Crystal, Symmetry, System, Functional, Calculated bandgap [eV], experimental value
Y2H2Te3Se, Pm, -, rVV10, 0.53, -
In5SnBiSb2Te, P1, -, HSE, 0.00, -
BaCa8As6, "R-3, #148", -, HSE, 1.98, -
Ba2NaAuO4, P4/mmm, -, AM05, 1.43, -
Mg4SSe3, "Pm-3m, #221", uniaxial strain ε = +1.6% along [110], HSE, 2.67, -
Ca2MgS3, "Cc, #9", -, HSEsol, 4.36, -
GaAl2N3, "Immm, #71", -, DFT-LDA, 2.61, "GaAl2N3 (alloy, P63mc): band gap = 4.87 eV (film, optical transmittance and reflectance)"
SbPO5, P4/nmm, -, DD-r²SCANH, 5.23, -
Ta4W3, "I4/mmm, #139", -, HSE, 0.00, -
PdNi4Zn5, P4/mmm, -, LAK, 0.00, -
BaTaNbO6, Cm, "+1.5% uniaxial strain along [001], other dimensions held", r²SCAN+SOC, 4.11, -
GaBNP, P3m1, "-4.5% biaxial strain in the (10-10) plane, other dimensions held", r²SCAN, 0.84, -